Simulation summary

Li₂WO₃(TeO₃) (P2₁/c), structure relaxed at the r²SCAN level
functional: DD-r2SCANH with spin-orbit coupling
computed minimum direct energy gap: 5.92 eV

orthorhombic perovskite lanthanum gallate, structure relaxed at the r²SCAN level
functional: G0W0 from r2SCAN
computed minimum direct energy gap: 5.97 eV
measured: band gap 4.4 eV

thorium oxytelluride (ThOTe) (P4/nmm)
functional: r2SCAN, corrected for spin-orbit coupling
remark: it relaxed far from the starting structure
computed minimum direct energy gap: 0.79 eV
measured: optical gap 1.45 eV (at an unstated temperature, by optical absorption, on a single crystal)

Al2W3O12 (Pbcn)
functional: PBEsol
computed minimum direct energy gap: 4.58 eV

ZrW2O8 (P213), on the r2SCAN structure
functional: G0W0 from r2SCAN, plus r2SCAN's shift by spin-orbit coupling
computed minimum direct energy gap: 6.04 eV
measured: optical gap 4.0 eV (at an unstated temperature)

magnesium indium sulfide (MgIn₂S₄) (Imma)
functional: revTPSS
computed minimum direct energy gap: 1.18 eV

KSb₅S₈ (Pc), based on the r²SCAN-rVV10 crystal structure
functional: PBE0
computed minimum direct energy gap: 2.86 eV
measured: optical gap 1.82 eV (crystalline)

La₂ZrS₅ (Pnma)
functional: BEEF-vdW
computed minimum direct energy gap: 1.22 eV

CsSc(SeO3)2 (Pnma), on the r2SCAN structure
functional: HSE06
computed minimum direct energy gap: 5.89 eV
measured: optical gap 5.2 eV (298 K, UV-vis diffuse reflectance)

DyNiSb (F4̄3m)
functional: HSE06+D3
remark: 4f levels left out
computed minimum direct energy gap: 1.64 eV

3R-copper indium oxide
functional: r2SCAN+D3
computed minimum direct energy gap: 1.22 eV

Magnéli phase tetratitanium heptoxide, after r2SCAN+U structural relaxation
functional: CAM-B3LYP
computed minimum direct energy gap: 4.40 eV

skutterudite cobalt triantimonide, structure relaxed at the r²SCAN level
functional: r2SCAN with spin-orbit coupling
computed minimum direct energy gap: 0.40 eV
measured: band gap 0.04 eV (from Shubnikov-de Haas data, p-type)

calcium tantalum oxynitride (CaTaO₂N) (Pmc2₁), structure relaxed at the r²SCAN level
functional: G0W0 from r2SCAN
computed minimum direct energy gap: 2.98 eV
measured: CaTaO2N (orthorhombic perovskite, Pnma): band gap 2.4 eV (powder, diffuse reflectance)

K3SmAs2S8 (C2/c), on the r2SCAN+rVV10 structure
functional: DD-r2SCANH
remark: 4f levels left out
computed minimum direct energy gap: 3.79 eV
measured: band gap 2.2 eV (UV/vis/NIR spectroscopy)

Tl3PS4 (Pnma), on the r2SCAN+rVV10 structure
functional: G0W0 from r2SCAN, plus r2SCAN's shift by spin-orbit coupling
computed minimum direct energy gap: 2.95 eV
measured: band gap 2.2 eV (from P K emission and absorption edges, error 0.3 eV, X-ray emission and absorption)